Calculated properties

SevenNet-0 (machine-learned potential) gives cubic FeMnRb2C6N6 [Fm-3m, No. 225] a volume per atom of 16 Å³ per atom. DFT-PBEsol predicts that tetragonal Ga2Co5Mn [I4/mmm, No. 139] has a volume per atom of 11 Å³ per atom. AM05 gives BaPbCl4 [P4/mmm] a volume per atom of 30 Å³ per atom. rev-vdW-DF2 gives triclinic Te2O3F2 [P-1, No. 2] a volume per atom of 14 Å³ per atom. SCAN predicts that tetragonal MoSe2 (molybdenum(IV) selenide) [P4_2/mnm, No. 136] has a volume per atom of 21 Å³ per atom. DFT-PBEsol gives monoclinic NbTaCN [C2, No. 5] a volume per atom of 11 Å³ per atom. DFT-PBEsol predicts that rhombohedral CdMg3O4 [R-3m, No. 166] has a volume per atom of 10 Å³ per atom. MACE-MPA-0 (machine-learned potential) gives Co2Fe [I4/mcm] a volume per atom of 12 Å³ per atom. r2SCAN+rVV10 gives hexagonal PbZnSi4N2 [P-6m2, No. 187] a volume per atom of 16 Å³ per atom. DFT (LDA) gives VSnO4 [I41md] (spins parallel) (remark: doubtful: the cell isn't fully relaxed) a volume per atom of 11 Å³ per atom. DFT (LDA) predicts that orthorhombic Al4CO4 (aluminium tetraoxycarbide) [Cmc2_1, No. 36] has a volume per atom of 12 Å³ per atom. As measured, it has a volume of 12.46 Å³/atom (diffraction). DFT-PBEsol gives rhombohedral Cr3Ti2Zr2N7 [R3m, No. 160] a volume per atom of 10 Å³ per atom. DFT (r2SCAN) predicts that trigonal Ge3Si2C [P3m1, No. 156] (-3% [0001] uniaxial strain) has a volume per atom of 18 Å³ per atom. PET-OMAD-S (machine-learned potential) gives hexagonal CN [P6_3mc, No. 186] a volume per atom of 6 Å³ per atom. hybrid DFT (HSE06) predicts that Rb3VSeTe3 [R3m] has a volume per atom of 41 Å³ per atom. MACE-MPA-0 (machine-learned potential) predicts that orthorhombic Cr3C2 (trichromium dicarbide) [Cmcm, No. 63] (+1.2% [010] uniaxial strain) has a volume per atom of 9 Å³ per atom. Experimentally, unstrained Cr3C2 (Pnma) has a volume of 8.98 Å³/atom (diffraction). DFT (r2SCAN) predicts that hexagonal CuAu2Y3Mg3 [P-62m, No. 189] (-2.4% (11-20) biaxial strain) has a volume per atom of 22 Å³ per atom. MACE-MPA-0 (machine-learned potential) predicts that tetragonal CoIr9Ru2 [P4/mmm, No. 123] (at p = 3 GPa) has a volume per atom of 14 Å³ per atom. PET-OMat-S (machine-learned potential) gives monoclinic Ni2PtCo3FeMn [P2/m, No. 10] (+2.4% (001) biaxial strain) a volume per atom of 12 Å³ per atom. DFT-PBEsol gives orthorhombic Ga4AgCuAs2Te4 [C222, No. 21] (at p = 2 GPa) a volume per atom of 26 Å³ per atom. DFT-PBEsol predicts that Zn4SSe3 [Amm2] (-1.5% uniaxial strain along [010]) has a volume per atom of 21 Å³ per atom. vdW-DF3-opt2 gives ZrNb2MoS8 [P3m1] a volume per atom of 20 Å³ per atom. PET-MAD-S 1.6 (machine-learned potential) predicts that simple cubic elemental silicon has a volume per atom of 16 Å³ per atom. Measurements on Si (Fd-3m) find a volume of 20.02 Å³/atom (diffraction). rigid-ion Morse (force field) predicts that tetragonal Ti8Sr5Ba3O24 [P4/mmm, No. 123] (+3% (110) biaxial strain) has a volume per atom of 13 Å³ per atom. DFT (r2SCAN) gives rock salt indium monoarsenide [Fm-3m, No. 225] a volume per atom of 23 Å³ per atom. In experiments on InAs (F-43m), the volume is 27.79 Å³/atom (diffraction). r2SCAN+D3(BJ) gives trigonal ReTiS4 [P-3m1, No. 164] a volume per atom of 19 Å³ per atom. DFT (r2SCAN) predicts that cubic Mo3W [Fm-3m, No. 225] (at p = 5 GPa) has a volume per atom of 15 Å³ per atom. DFT-PBEsol predicts that orthorhombic NiPdFe [Imm2, No. 44] has a volume per atom of 12 Å³ per atom. DFT (r2SCAN) predicts that ZrAg5 [P4/mmm] has a volume per atom of 18 Å³ per atom. DFT (r2SCAN) predicts that hexagonal MnBaCO3F2 [P6_3/m, No. 176] (FM ordering) has a volume per atom of 13 Å³ per atom. Measurements on MnBaCO3F2 (P63/m) find a volume of 12.95 Å³/atom (diffraction). OFR2 gives orthorhombic SnCdTlKSe4 [I222, No. 23] a volume per atom of 28 Å³ per atom. SCAN+rVV10 gives cubic In6Sr4O12S [I-43m, No. 217] a volume per atom of 22 Å³ per atom.